According to r2SCAN, LaHg2 (space group P6/mmm) (-2% biaxial strain in the (0001) plane) has a lattice constant a of 4.916 Å, a lattice constant c of 3.791 Å, a density of 11.30 g/cm³, a mean distance to the nearest neighbour of 3.030 Å, a shortest distance from La to its first shell of neighbours of 3.413 Å and a longest distance from La to its first shell of neighbours of 3.791 Å. Experimentally, unstrained LaHg2 (AlB2 type, P6/mmm) has a = 4.958, c = 3.64 Å.
At the PBE level, Cr1 O6 Sr2 Ti1 (space group P4/mmm) (under biaxial strain of -2.25% in the (001) plane) shows a lattice constant a of 3.803 Å, a lattice constant c of 7.941 Å, a density of 5.366 g/cm³, a mean distance to the nearest neighbour of 2.070 Å, a shortest distance from Cr to its first shell of neighbours of 1.901 Å and a longest distance from Cr to its first shell of neighbours of 1.958 Å.
At the PBE level, Zn4SSeTe2 (space group Pm) (at 1.5 GPa) shows a lattice constant a of 5.795 Å, a lattice constant b of 4.130 Å, a lattice constant c of 8.281 Å, a density of 5.260 g/cm³, a mean distance to the nearest neighbour of 2.451 Å and a mean distance from the Zn site to its 4 nearest neighbours of 2.530 Å.
According to PBE, O5 Si1 W1 (space group I4mm) has a lattice constant a of 4.952 Å, a lattice constant c of 8.609 Å, a density of 4.592 g/cm³, a mean distance to the nearest neighbour of 1.728 Å, a shortest distance from Si to its first shell of neighbours of 1.699 Å and a longest distance from Si to its first shell of neighbours of 1.721 Å.
According to PBE+D3(BJ), W3MoS7Se (space group P3m1) has a lattice constant a of 3.168 Å, a lattice constant c of 24.41 Å, a density of 7.443 g/cm³ and a mean distance to the nearest neighbour of 2.417 Å.
At the PBEsol level, Co3 Mn1 (space group P4/mmm) (under biaxial strain of +1% in the (001) plane) shows a lattice constant a of 2.809 Å, a lattice constant c of 5.640 Å, a density of 8.649 g/cm³, a mean distance to the nearest neighbour of 2.426 Å, a shortest distance from Co to its first shell of neighbours of 2.417 Å and a longest distance from Co to its first shell of neighbours of 2.455 Å.
At the PBE+D3(BJ) level, MoReS2Se2 (space group P-6m2) (-0.5% uniaxial strain along [1-100]) shows a lattice constant a of 3.144 Å, a lattice constant c of 12.55 Å, a density of 7.773 g/cm³, a mean distance to the nearest neighbour of 2.466 Å, a shortest distance from Mo to its first shell of neighbours of 2.399 Å and a longest distance from Mo to its first shell of neighbours of 2.403 Å.
At the PBEsol level, Ba1 O12 Sb4 Sr1 (space group P2/m) shows a lattice constant a of 5.305 Å, a lattice constant b of 9.192 Å, a lattice constant c of 5.583 Å, a density of 5.513 g/cm³, a mean distance to the nearest neighbour of 2.066 Å and a β of the conventional cell of 90.06 °.
According to PBE, ZnSiN2 (space group R3m) has a lattice constant a of 3.086 Å, a lattice constant c of 15.69 Å, a density of 4.678 g/cm³, a mean distance to the nearest neighbour of 1.790 Å, a shortest distance from Si to its first shell of neighbours of 1.658 Å and a longest distance from Si to its first shell of neighbours of 1.658 Å.
According to PBE, As2 Cs1 F12 Tl1 (space group P-1) (under biaxial strain of -2.4% in the (001) plane) has a lattice constant a of 5.134 Å, a lattice constant b of 5.141 Å, a lattice constant c of 10.76 Å, a density of 4.276 g/cm³, a mean distance to the nearest neighbour of 1.940 Å and a shortest distance from Tl to its first shell of neighbours of 3.048 Å.
According to r2SCAN, ordered CdS0.5Te0.5 (space group Cm) (under biaxial strain of +2% in the (010) plane) has a lattice constant a of 29.39 Å, a lattice constant b of 4.322 Å, a lattice constant c of 7.756 Å, a density of 5.204 g/cm³, a mean distance to the nearest neighbour of 2.641 Å and a shortest distance from Cd to its first shell of neighbours of 2.555 Å.
At the PBEsol level, Cu3 Ir3 V2 (space group P-4m2) (pressure: 15 GPa) shows a lattice constant a of 3.614 Å, a lattice constant c of 7.446 Å, a density of 14.84 g/cm³, a mean distance to the nearest neighbour of 2.545 Å, a shortest distance from V to its first shell of neighbours of 2.533 Å and a longest distance from V to its first shell of neighbours of 2.657 Å.
According to r2SCAN+D3(BJ), Cd1 Mg2 O8 Sn5 (space group Pm) (pressure: 4 GPa) has a lattice constant a of 7.959 Å, a lattice constant b of 3.508 Å, a lattice constant c of 9.216 Å, a density of 5.886 g/cm³, a mean distance to the nearest neighbour of 2.074 Å and a shortest distance from Cd to its first shell of neighbours of 2.248 Å.
According to r2SCAN, O4 Se1 V1 (space group P2_1/c) (moments aligned ferromagnetically) (remark: doubtful) has a lattice constant a of 3.970 Å and a mean distance to the nearest neighbour of 1.680 Å. When O4 Se1 V1 (P21/c) is measured, a = 4.017, b = 9.788, c = 8.001 Å (on the paper's own axes).
According to PBE+D3(BJ), Pt1 S2 Se2 Zr1 (space group C2/m) (under biaxial strain of -1% in the (100) plane) has a lattice constant a of 12.34 Å, a lattice constant b of 3.645 Å, a lattice constant c of 5.885 Å, a density of 6.797 g/cm³, a mean distance to the nearest neighbour of 2.491 Å and a shortest distance from Se to its first shell of neighbours of 2.553 Å.
At the PBEsol level, ordered GaP0.5As0.5 (space group P3m1) (under biaxial strain of -3% in the (0001) plane) shows a lattice constant a of 3.791 Å, a lattice constant c of 6.527 Å, a density of 5.014 g/cm³, a mean distance to the nearest neighbour of 2.348 Å, a shortest distance from As to its first shell of neighbours of 2.377 Å and a longest distance from As to its first shell of neighbours of 2.443 Å.